Computed values

| crystal | space group | case | method | remark | calculated band gap [eV] | experiment |
|---|---|---|---|---|---|---|
| trigonal PtSeTe | No. 156 | (11-20) slab, 3.9 Å film | PBE | - | 0.37 | - |
| tetragonal LaMgSi | No. 109 | (110) slab, 4.6 Å film | LDA | - | 0.00 | - |
| cubic Mg3P2 | No. 224 | (111) slab, 3.5 Å film | r²SCAN | - | 1.71 | bulk Mg3P2 (Ia-3): band gap 1.6 eV (approximate value) |
| β-Si3N4 | P63/m | (0001) surface, 7.3 Å film | HSE06@PBE | - | 3.27 | bulk Si3N4 (amorphous): band gap 5.0 eV (298 K) |
| orthorhombic Si3C | No. 31 | (100) slab, 6.7 Å film | PBEsol | doubtful: the gap is so narrow that the bands may be crossed or inverted | 0.12 | - |
| rhombohedral ZnTlGaO4 | No. 160 | (11-20) slab, 8.5 Å film | PBEsol | - | 0.53 | - |
| 2H-WSSe | - | - | PBE+D3(BJ) | - | 0.81 | WSSe (P3m1): optical gap 1.89 eV (film, 1 layer, 4 K, reflectance contrast and photoluminescence) |
| GaAs | - | (10-10) film, about 10 Å thick, with N for the outermost As | HSE06@PBE | - | 0.61 | - |
| In4Te3S | - | sheet | PBEsol | - | 1.18 | - |
| tetragonal Bi2OS2 | No. 129 | sheet, 1 layer | r2SCAN+D3(BJ) | - | 1.15 | bulk Bi2OS2 (tetragonal layered, CeOBiS2 type, P4/nmm): band gap 0.99 eV (powder, diffuse reflectance) |
| trigonal Hf3ZrS4Se4 | No. 156 | sheet, 1 layer | HSE06@PBE | - | 1.54 | - |
| MoAl5 | P6322 | (10-10) surface, 12.8 Å film | PBE | - | 0.00 | - |